Simulation summary

Formula & Space group & Case & Theory & Mean atomic volume [A^3/atom] & experiment \\
\hline
C10H4N2S2 & P-1 & - & r2SCAN+D3(BJ) & 12 & volume 12.78 Å³/atom (173 K, diffraction) \\
Ta2O5 & C2/m & -0.75% biaxial strain in the (010) plane & HSE06 hybrid DFT & 18 & unstrained Ta2O5 (Pmmm): volume 12.73 Å³/atom (diffraction) \\
C3 Cr2 Y2 & C2/m & ε_biax = -2% in the (001) plane & MS-B86bl & 13 & - \\
Be4 Mg2 Se1 Te5 & Cm & - & DFT (PBEsol) & 25 & - \\